Calculated properties

Compound & Symmetry & Case & Theory & Remark & Result & observed \\
\hline
SnPtSe$_{4}$ & - & two-dimensional structure, both in-plane lattice constants changed by +2% & DFT (LDA) & - & conduction band minimum below the vacuum level 4.9 eV & - \\
InTaSe$_{4}$ & P-6m2 & - & r2SCAN+rVV10 & - & DOS within ~0.2 eV of E$_{F}$ 0.771 states/eV per atom & - \\
rutile hafnium(IV) oxide & - & - & DFT-PBEsol & - & E − E(Pca21) 35.02 meV per atom & - \\
Mo$_{5}$B$_{2}$Si (T2) & - & under an applied pressure of 7.5 GPa & DFT-PBEsol & - & calculated band-gap energy 0.0 eV & Mo5B2Si (I4/mcm) at ambient pressure: band gap 0 eV (a metal, no gap) \\
rock salt lithium chloride & Fm-3m & biaxially strained by +1% in the (001) plane & DFT-PBEsol & - & density ρ 2.139 g/cm³; mean NN distance 2.516 angstrom; shortest Cl nearest-neighbour distance 2.516 angstrom; d$_{max}$ from Cl to its first coordination shell 2.557 angstrom; perpendicular strain ε$_{⊥}$ along the (001) normal -0.648 % & unstrained LiCl (Fm-3m): density 2.075 g/cm³ (298 K) \\
cubic chromium(III) nitride & - & - & WC+SOC & not the ground state & DOS within ~0.2 eV of E$_{F}$ 1.233 states/eV per atom; mean Fermi velocity ⟨v$_{F}$⟩ 2.169 10⁵ m/s; largest atomic spin magnetic moment 2.187 μB & ordered moment 2.4 μB (for Cr, in the orthorhombic phase below the Néel point, by neutron diffraction) \\
TaWN$_{2}$ & Cm & - & DFT-r2SCAN & - & volume 12 Å3/atom & - \\
SnGe$_{2}$SiO$_{8}$ & C2/m & - & DFT-PBEsol & - & ΔE$_{f}$ -2.0 eV per atom & - \\